First-principles data

ordered Mg0.75Hg0.25Te (No. 215), P atom occupying a Te lattice site (PTe), 1/16 substitution
functional: r²SCAN
a: 6.449 Å
avg. dopant–NN distance (4 neighbors): 2.491 Å
relative variation of the volume per atom: -1.959 %

SrO6Br2 (Cc), N substituting for O (site 6 of 6), 1 in 24
functional: r²SCAN
a: 7.561 Å
lattice constant b: 11.75 Å
c lattice constant: 7.423 Å
average nearest-neighbor distance at the doped site: 1.756 Å
relative variation of the volume per atom: 0.068 %

Au7Cd3 (C2/m)
functional: r²SCAN
remark: doubtful: the k-mesh, or the interpolation on it, may be too coarse
a: 15.14 Å
lattice constant b: 4.210 Å
c lattice constant: 5.846 Å
angle β between the conventional lattice vectors a and c: 101.9 degrees

Pb2MgSSe2 (No. 156)
functional: HSE
a: 4.126 Å
c lattice constant: 10.32 Å
mass density: 6.857 g/cc
mean NN distance: 2.882 Å
shortest nearest-neighbor distance: 2.705 Å

Pd2Nb (No. 71), W atom occupying a Nb lattice site (WNb), doped with 11.1% tungsten
functional: r²SCAN
a: 2.821 Å
lattice constant b: 3.929 Å
c lattice constant: 8.386 Å
avg. dopant–NN distance (12 neighbors): 2.779 Å
relative variation of the volume per atom: -0.568 %

TiZr3HfN5 (No. 107)
functional: r²SCAN
a: 3.197 Å
c lattice constant: 22.57 Å

ordered ZnS0.4Se0.6 (No. 8), Ga atom occupying a Zn lattice site (GaZn) (site 3 of 3), 1/15 substitution
functional: r²SCAN
a: 6.827 Å
lattice constant b: 19.82 Å
c lattice constant: 3.935 Å
avg. dopant–NN distance (4 neighbors): 2.543 Å
relative variation of the volume per atom: 1.575 %

MgCu2-type terbium dialuminide, Y atom occupying a Tb lattice site (YTb), doped with 25% yttrium
functional: GGA-PBEsol
a: 7.785 Å
avg. dopant–NN distance (16 neighbors): 3.268 Å
relative variation of the volume per atom: 0.412 %

Al3Mo2V2 (No. 166), Ta atom occupying a Mo lattice site (Ta_{Mo}), 1/8 substitution
functional: r²SCAN
a: 4.365 Å
c lattice constant: 18.53 Å
avg. dopant–NN distance (14 neighbors): 2.864 Å
relative variation of the volume per atom: 0.746 %

Cu2Ga2S3Te (C2), Hg substituting for Ga, 1 in 8
functional: r²SCAN
a: 12.30 Å
lattice constant b: 5.492 Å
c lattice constant: 5.510 Å
avg. dopant–NN distance (4 neighbors): 2.588 Å
relative variation of the volume per atom: 1.508 %

thortveitite-type Sc2Ge2O7 (C2/m), Ce substituting for Sc, 1 in 6
functional: GGA-PBEsol
a: 6.653 Å
lattice constant b: 8.743 Å
c lattice constant: 4.888 Å
avg. dopant–NN distance (6 neighbors): 2.429 Å
relative variation of the volume per atom: 1.921 %

Rh2Ca2SiGeN2 (No. 11)
functional: r²SCAN
a: 7.785 Å
lattice constant b: 3.893 Å
c lattice constant: 8.482 Å
mass density: 5.357 g/cc
mean NN distance: 2.032 Å
angle β between the conventional lattice vectors a and c: 90.05 degrees

Ti2Hf2CN3 (No. 123), S atom occupying a C lattice site (SC), 1/4 substitution
functional: r²SCAN
a: 4.446 Å
c lattice constant: 4.500 Å
avg. dopant–NN distance (6 neighbors): 2.421 Å
relative variation of the volume per atom: 3.026 %

tetradymite-type Sb2SeTe2 (R-3m)
functional: HSE06+D3
a: 4.173 Å
c lattice constant: 30.30 Å
expt.: a = 4.188, c = 29.937 Å (302 K, diffraction)

ordered Sr0.5Ca0.5O (No. 123)
functional: r²SCAN
a: 3.534 Å
c lattice constant: 4.993 Å

ZnSc3Ca3S8 (No. 166), N atom occupying a S lattice site (NS) (6-fold site), 1/16 substitution
functional: r²SCAN
a: 7.475 Å
c lattice constant: 19.01 Å
avg. dopant–NN distance (6 neighbors): 2.508 Å
relative variation of the volume per atom: -2.333 %